Simulation summary

When tetragonal Hg2MnS3 (I-4m2) is calculated with PET-OMat-S+D3(BJ) (machine-learned potential), the GH is 11.69 GPa and the aggregate Young's modulus Y (VRH) is 32.84 GPa. We ran PET-OMat-S (machine-learned potential) on trigonal CaGeP2 (P3m1) and found that its GH is 6.48 GPa, its aggregate Young's modulus Y (VRH) is 18.42 GPa, its c11 is 43.25 GPa, its c12 is 30.97 GPa, its c13 is 29.76 GPa and its c33 is 111.2 GPa. We ran SevenNet-l3i5 (machine-learned potential) on Mn6AlIn (Pm-3) and found that its GH is 56.03 GPa, its aggregate Young's modulus Y (VRH) is 146.7 GPa, its c11 is 251.0 GPa, its c12 is 66.50 GPa, its c44 is 39.66 GPa and its Poisson's ratio (Voigt–Reuss–Hill average) is 0.309. We ran PET-OMat-S (machine-learned potential) on hexagonal AsKSn (P63mc) and found that its GH is 14.38 GPa, its aggregate Young's modulus Y (VRH) is 35.79 GPa, its c11 is 49.16 GPa, its c12 is 17.30 GPa, its c13 is 12.18 GPa and its c33 is 33.71 GPa. When orthorhombic ordered Sn0.5Ge0.1Si0.4 (Imm2) is calculated with PET-OMat-S (machine-learned potential), the GH is 33.64 GPa, the aggregate Young's modulus Y (VRH) is 82.52 GPa, the Poisson's ratio (Voigt–Reuss–Hill average) is 0.227, the empirically predicted hardness HV is 5.080 GPa, the longitudinal wave speed cL in a polycrystal is 4.558 km s⁻¹ and the transverse sound velocity vt of the polycrystalline aggregate is 2.710 km s⁻¹. Measurements on Te (P3121) find a shear modulus of 16.7 GPa (A8), a Young's modulus of 41.2 GPa (291 K), a C11 of 32.6 GPa (at room temperature, on a single crystal), a C12 of 8.45 GPa (single crystal), a C13 of 24.9 GPa (trigonal, single crystal, constant electric field) and a C33 of 70.8 GPa (trigonal, single crystal, 298 K). When trigonal Te (P3121) is calculated with PBEsol (remark: doubtful), the GH is 25.36 GPa, the aggregate Young's modulus Y (VRH) is 62.49 GPa, the c11 is 58.42 GPa, the c12 is 13.59 GPa, the c13 is 35.12 GPa and the c33 is 90.80 GPa. We ran PET-OMat-S (machine-learned potential) on rhombohedral C5HfNb4 (R-3m) and found that its GH is 162.1 GPa, its aggregate Young's modulus Y (VRH) is 405.2 GPa, its c11 is 476.4 GPa, its c12 is 152.9 GPa, its c13 is 181.0 GPa and its c33 is 451.3 GPa. When Mg2Sn (Fm-3m) is measured, the shear modulus is 34.2 GPa (single crystal, isotropic average of measured single-crystal elastic constants), the C11 is 82.4 GPa (sound velocities), the C12 is 20.8 GPa (sound velocities) and the C44 is 36.6 GPa (300 K). We ran r2SCAN+SOC on antifluorite Mg2Sn (Fm-3m) (remark: doubtful) and found that its GH is 31.97 GPa, its aggregate Young's modulus Y (VRH) is 77.83 GPa, its c11 is 80.10 GPa, its c12 is 28.72 GPa, its c44 is 37.01 GPa and its Poisson's ratio (Voigt–Reuss–Hill average) is 0.217. When rhombohedral ordered CdS0.2Se0.4Te0.4 (R3m) is calculated with Stillinger-Weber (force field), the GH is 25.84 GPa, the aggregate Young's modulus Y (VRH) is 65.87 GPa, the c11 is 83.16 GPa, the c12 is 30.99 GPa, the c13 is 29.54 GPa and the c33 is 92.33 GPa. In the lab, Cu (Fm-3m) shows a shear modulus of 45 GPa (approximate) and a longitudinal speed of sound of 4700 m/s, or 4.7 km/s (mean value). In the lab, Cu (fcc, Fm-3m) shows a Poisson's ratio of 0.33 (polycrystal). In the lab, Cu (phase not stated) shows a Young's modulus of 117 GPa (75 K) and a transverse speed of sound of 2325 m/s (annealed, shear waves). When hcp Cu (P63/mmc) is calculated with MACE-MPA-0 (machine-learned potential), the GH is 46.21 GPa, the aggregate Young's modulus Y (VRH) is 124.0 GPa, the structural energy difference relative to the I4/mmm form is -30.13 meV/atom, the Poisson's ratio (Voigt–Reuss–Hill average) is 0.341, the longitudinal wave speed cL in a polycrystal is 4.680 km s⁻¹ and the transverse sound velocity vt of the polycrystalline aggregate is 2.297 km s⁻¹. We ran PBEsol on trigonal ordered MgS0.25Se0.5Te0.25 (P3m1) and found that its GH is 13.81 GPa, its aggregate Young's modulus Y (VRH) is 37.63 GPa, its c11 is 66.63 GPa, its c12 is 38.20 GPa and its c13 is 33.80 GPa. When rhombohedral GaS (R-3m) is calculated with r2SCAN+D3(BJ)-ATM, the GH is 21.69 GPa, the aggregate Young's modulus Y (VRH) is 53.72 GPa, the c11 is 118.4 GPa, the c12 is 32.58 GPa and the c13 is 9.39 GPa.